Simulation summary

We ran DFT (LDA) on omeiite (OsAs2) [Pnnm] and found that its V/N is 16.9 A^3/atom. As measured, OsAs2 (Pnnm) has a volume of 16.82 Å³/atom (diffraction).
When a two-dimensional crystal of CdBiO2Cl is calculated with WC, the EA is 3.43 eV.